KAs4O6I in P6/mmm | DFT-r2SCAN | lowest zone-center optical phonon frequency (negative if imaginary) 42.39 cm-1 | lattice thermal conductivity (κxx + κyy + κzz)/3 at 300 K 3.433 W/m·K | κph(300 K) perpendicular to the c axis 4.942 W/m·K | κph ∥ c at 300 K 0.417 W/m·K | mean phonon thermal conductivity κph at 300 K, excluding phonon-isotope scattering 3.436 W/m·K
orthorhombic Nb5 Pt1 in Cmmm | DFT-r2SCAN | incompressibility 199 GPa
tetragonal Ni1 Pd1 Sn4 in P4/mmm | mBEEF | V/N 21.1 A^3/atom
tetragonal Ba2 Br2 Mg1 S2 in I4/mmm | DFT-PBEsol | harmonic mean of the directional hole effective masses 0.804 mₑ | isotropic shear modulus μ (Hill approximation) 18.97 GPa | E_VRH 49.14 GPa | elastic tensor component C11 79.37 GPa | elastic tensor component C12 24.06 GPa
LiNbO3-type ZnTiO3 in R3c, +0.8% uniaxial strain along [1-100] | DFT-r2SCAN | cell parameter a 5.109 Å | unit cell dimension c 13.72 Å | density ρ 5.208 g/cm³ | average distance from each atom to its closest neighbor 1.888 Å | shortest O–X distance (X in the first shell) 1.855 Å | maximum first-shell O–neighbour separation r_max 2.251 Å [measured: unstrained ZnTiO3 (LiNbO3 type, R3c): a = 5.095, c = 13.718 Å; unstrained ZnTiO3 (R-3): density = 5.12 g/cm³ (298 K)]
rhombohedral CdCN2 (cadmium cyanamide) in R-3m | DFT-HSE06 | cell parameter a 3.578 Å | unit cell dimension c 14.53 Å | density ρ 4.715 g/cm³ | average distance from each atom to its closest neighbor 1.516 Å | shortest N–X distance (X in the first shell) 1.226 Å | maximum first-shell N–neighbour separation r_max 1.226 Å [measured: a = 3.532, c = 14.555 Å (diffraction)]
Cd2Sn2AsSb3 in C2, -1.5% uniaxial strain along [100] | DFT-HSE06 | strain-induced change in total energy 1.009 meV per atom | axial stress under uniaxial loading (tensile positive) -0.834 GPa
tetragonal Al1 Nb1 O6 Pb2 in I4/m | DFT-PBEsol | isotropic shear modulus μ (Hill approximation) 92.55 GPa | E_VRH 237.9 GPa | elastic tensor component C11 316.6 GPa | elastic tensor component C12 101.6 GPa | elastic tensor component C13 135.3 GPa
trigonal Al3 Ir2 in P-3m1 | DFT-HSE06 (remark: without LO-TO splitting) | highest-frequency Γ mode without LO–TO splitting 373 cm-1
monoclinic CaWO4 (calcium tungsten oxide) in P2/c | vdW-DF-cx | theoretical bandgap 3.18 eV
monoclinic Ag1 Br1 Cl1 in P21/m | r²SCAN+D4 | near-Fermi-level density of states (DOS, window half-width ≈ 0.2 eV) 0.726 states/eV per atom
rhombohedral Al2 Co2 Ni1 in R3m | DFT-r2SCAN | cell parameter a 3.988 Å | unit cell dimension c 12.68 Å | density ρ 6.576 g/cm³ | average distance from each atom to its closest neighbor 2.435 Å
orthorhombic Al1 Ga2 Y6 Zn3 in Immm, +3.6% uniaxial strain along [001], other dimensions held | DFT-HSE06 | theoretical bandgap 0.00 eV
trigonal Pb5 S5 Se1 Sn1 in P3m1, +3.6% biaxial strain in the (0001) plane | DFT-r2SCAN (remark: without LO-TO splitting) | highest-frequency Γ mode without LO–TO splitting 222 cm-1
tetragonal Hf1 Ir2 Si2 in I4/mmm, on the lattice of HfNi2Si2 | DFT-r2SCAN | lowest zone-center optical phonon frequency (negative if imaginary) 111.6 cm-1
Ni2Ga2Sn in P-3m1, -3% biaxial strain in the (0001) plane | r²SCAN-L | near-Fermi-level density of states (DOS, window half-width ≈ 0.2 eV) 0.267 states/eV per atom | strain-induced change in total energy 19.59 meV per atom | ⟨σ∥⟩ (tension positive) -6.081 GPa